When rhombohedral LaAlO$_{3}$ (R-3c) is calculated with vdW-DF-cx, the unit cell dimension a is 5.364 Å and the length of lattice vector c is 13.080 Å. When it is measured, a = 5.36, c = 13.086 Å (diffraction).
When CsCl-type HfRu is calculated with AM05, the unit cell dimension a is 3.203 Å. Experiment gives HfRu (Pm-3m) a = 3.225 Å (diffraction).